DFT results

According to PBEsol, the cubic MgLaZnIn (110) surface (F-43m) (5.1 Å thick film) has a work function of 3.45 eV.
According to HSE06+D3, ZnPS3 (R-3) has a calculated band gap of 3.30 eV. In the lab, ZnPS3 (C2/m) shows a band gap of 3.5 eV.